Computed values

Q: What does PBEsol give for La2ReO6 [P21/c]?
A: The atomic volume is 14.5 Å3/atom.

Task: estimate the r2SCAN+U result for Co₂(PO₄)F [No. 141].
Answer: atomic volume 11.4 Å3/atom

Task: estimate the r2SCAN+rVV10 result for Rb₃Na₃Gd₂Br₁₂ [No. 1].
Answer: atomic volume 32.8 Å3/atom

Q: What does r2SCAN give for SnIrO4 [I41md]?
A: The atomic volume is 11.4 Å3/atom.

Q: What does PBEsol give for LaPd2Al2 [P4/nmm]?
A: The atomic volume is 19.2 Å3/atom.

Task: estimate the r2SCAN result for Li₃BN₂ [No. 122].
Answer: atomic volume 6.8 Å3/atom
In experiments on Li3BN2 (P42/mnm), the volume is 9.45 Å³/atom (diffraction).

Q: What does r2SCAN+rVV10 give for BaSrOTe [No. 129]?
A: The atomic volume is 29.2 Å3/atom.

Task: estimate the optB86b-vdW result for La₂GeI₂ [No. 166].
Answer: atomic volume 37.0 Å3/atom
As measured, it has a volume of 37.51 Å³/atom (diffraction).

Q: What does r2SCAN give for K₂Mo₃O₁₀ [No. 42]?
A: The atomic volume is 12.9 Å3/atom.
Measurements on K2Mo3O10 (C2/c) find a volume of 16.02 Å³/atom (diffraction).

Q: What does r2SCANh give for MnF₂ [No. 162]?
A: The atomic volume is 12.7 Å3/atom.
As measured, MnF2 (P42/mnm) has a volume of 13.11 Å³/atom (diffraction).

Task: estimate the rev-vdW-DF2 result for α-TiNBr [No. 59].
Answer: atomic volume 18.3 Å3/atom
Experimentally, TiNBr (Pmmn) has a volume of 18.26 Å³/atom (diffraction).

Q: What does r2SCAN give for Rb3NaSn [R-3m]?
A: The atomic volume is 59.7 Å3/atom.

Task: estimate the r2SCAN+rVV10 result for PdGa₂S₄ [No. 12].
Answer: atomic volume 19.4 Å3/atom

Q: What does r2SCAN give for Ti(HF₂)F₂ [No. 12]?
A: The atomic volume is 13.3 Å3/atom.

Task: estimate the r2SCAN+U+rVV10 result for MnHfBr₆ [No. 163].
Answer: atomic volume 29.8 Å3/atom

Task: estimate the r2SCAN+D4 result for NO₂Cl [No. 19].
Answer: atomic volume 18.2 Å3/atom

Q: What does r2SCAN+rVV10 give for Ba₂InO₃Cl [No. 129]?
A: The atomic volume is 19.0 Å3/atom.

Task: estimate the r2SCAN+U result for Ba₃Co₃O₈ [No. 4].
Answer: atomic volume 14.2 Å3/atom

Task: estimate the r2SCAN+rVV10 result for Sr₂MnI₂F₄ [No. 139].
Answer: atomic volume 23.1 Å3/atom

Task: estimate the r2SCAN result for BiMnS₂Br [No. 12].
Answer: atomic volume 23.8 Å3/atom

Task: estimate the r2SCAN+rVV10 result for LiSnTeI [No. 156].
Answer: atomic volume 32.2 Å3/atom

Task: estimate the r2SCAN result for NaFe(SeO₃)₂ [No. 14].
Answer: atomic volume 12.5 Å3/atom

Q: What does r2SCAN give for AgMgPtO₄ [No. 74]?
A: The atomic volume is 12.3 Å3/atom.

Task: estimate the r2SCAN result for Bi₄Co₃MnO₁₂ [No. 99].
Answer: atomic volume 12.9 Å3/atom